Calculated properties

HgSnSeTe (space group P63mc); HSE; me* 0.16 m_0
RbBrF2 (space group R-3m); vdW-DF-cx; elastic constant C44 -0.37 GPa
Nb2Se3 (space group P21/m), +4.5% shear strain between [001] and [010]; HISS; density of states within about 0.2 eV of the Fermi energy 0.253 states/eV per atom; energy relative to the unstrained structure 6.996 meV per atom; σ_shear 2.388 GPa
Pd5P (space group Cmme); LAK (remark: doubtful: it includes the strain energy of another functional's geometry); ΔEf -0.07 eV atom⁻¹
TiSe2 (space group P63mc), -2% biaxial strain in the (0001) plane; r²SCAN+D3(BJ); a-axis lattice constant 3.465 Å; c-axis lattice parameter 12.43 Å; density ρ 5.288 g/cm3; average nearest-neighbor distance ⟨dNN⟩ 2.531 Å; distance from selenium to the closest atom in its first coordination shell 2.530 Å; largest Se–ligand distance in the first coordination shell 2.535 Å; vs measured: unstrained TiSe2 (hexagonal, P-3m1): density = 5.26 g/cm³
Nb5Mo4 (space group P-3m1); HISS; calculated electronic band gap 0.00 eV
paratellurite (tellurium dioxide), uniaxially strained by -1% along [001]; DD-r²SCANH; calculated minimum direct energy gap 4.774 eV; vs measured: unstrained TeO2 (alpha-TeO2 (paratellurite), P41212): smallest direct gap = 3.79 eV (powder, diffuse reflectance spectroscopy)
In2Ga2AsSb3 (space group R-3m), at the lattice parameters of In2Ga2PSb3; r²SCAN+D3(BJ)-ATM (remark: doubtful); density of states within about 0.2 eV of the Fermi energy 0.493 states/eV per atom
Al6Si5 (space group R-3c), uniaxially strained by -1% along [0001]; r²SCAN; mh* (harmonic average over directions) 0.360 m_0; energy relative to the unstrained structure 0.959 meV per atom; uniaxial stress (+ tensile, − compressive) -1.614 GPa
ZrSi5C6 (space group P-4m2); SCAN; calculated minimum direct energy gap 1.044 eV
CrRu5 (space group Cmmm); GGA-PBEsol; mean atomic volume 13.1 Å³/atom
MnFe3In4 (space group P4/mmm); PBEsol+DMFT; largest long-lived d-shell local moment in the paramagnetic state 3.181 Bohr magnetons; largest instantaneous d-electron local moment 3.400 Bohr magnetons
Mo6SnGa (space group P4/mmm); r²SCAN; ΔEf 0.18 eV atom⁻¹
AgCuHgGeSe4 (space group Ama2), uniaxially strained by +1.2% along [100]; CHGNet 0.3.0 (machine-learned potential); energy relative to the unstrained structure 0.190 meV per atom; uniaxial stress (+ tensile, − compressive) 0.174 GPa
alpha-B2O3 (space group P3121), -3% uniaxial strain along [0001]; r²SCAN; me* 1.66 m_0
Ag2SiTe3 (space group Imm2), uniaxially strained by +1.5% along [100]; r²SCAN; largest Te–ligand distance in the first coordination shell 2.801 Å
chalcopyrite magnesium germanium phosphide, +3% equibiaxial strain in (001); HSE12; calculated minimum direct energy gap 2.055 eV; median optical transition energy E_med 5.243 eV; vs measured: unstrained MgGeP2 (sphalerite, F-43m): band gap = 2.0 eV
C14H18Br2At2N2 (space group P-1); r²SCAN+D4; ΔEf -0.18 eV atom⁻¹
MnFe5Ga4 (space group P4/mmm); HISS (remark: doubtful: it relaxed to a cell whose proportions differ from the given one's by over 8%); net spin moment 1.88 μB/atom
Cu3AgGa2Al2Te8 (space group C2), -0.8% biaxial strain in the (001) plane; GGA-PBEsol; mean atomic volume 27.3 Å³/atom
cubic triniobium tin; PET-MAD-S 1.6 (machine-learned potential); mean atomic volume 18.8 Å³/atom; vs measured: volume = 18.42 Å³/atom (diffraction)
UVC2 (space group Pnma), +2.25% uniaxial strain along [001], other dimensions held; HSE; calculated electronic band gap 0.00 eV
Ti2Ag5 (space group R-3m), at 6 GPa; r²SCAN; a-axis lattice constant 2.873 Å; c-axis lattice parameter 48.41 Å; density ρ 9.142 g/cm3; average nearest-neighbor distance ⟨dNN⟩ 2.818 Å; distance from titanium to the closest atom in its first coordination shell 2.728 Å; largest Ti–ligand distance in the first coordination shell 2.873 Å
V2CoNiSi2 (space group P-4m2); mBEEF (remark: doubtful: it includes the strain energy of another functional's geometry); ΔEf -0.42 eV atom⁻¹
Rb2NbI6 (space group Fm-3m); AM05; mean atomic volume 41.9 Å³/atom
VMo4Sn (space group Cmmm), at 1.5 GPa; r²SCAN; density of states within about 0.2 eV of the Fermi energy 0.918 states/eV per atom
MgCd2HgTe4 (space group P3m1); PET-OMat-S (machine-learned potential); softest optical mode frequency at q = 0 (negative if unstable) 20.41 cm-1
In5N3As2 (space group C2); PET-OMat-S (machine-learned potential); bulk modulus K 81 GPa
lithium hexafluoromolybdate(IV) (space group P312); PET-OMat-S (machine-learned potential); mean atomic volume 11.9 Å³/atom; vs measured: Li2MoF6 (P42/mnm): volume = 11.21 Å³/atom (diffraction)
Nb5VRhNi (space group Pmm2); r²SCAN; mean atomic volume 16.1 Å³/atom
HfZr2TiN4 (space group Pmm2); r²SCAN; density ρ 8.489 g/cm3; average nearest-neighbor distance ⟨dNN⟩ 2.216 Å
C26H16 (space group P-1), at 0.5 GPa; r²SCAN+D3(BJ) (remark: doubtful: two programs disagree under rVV10); dilatation ΔV/V -4.685 %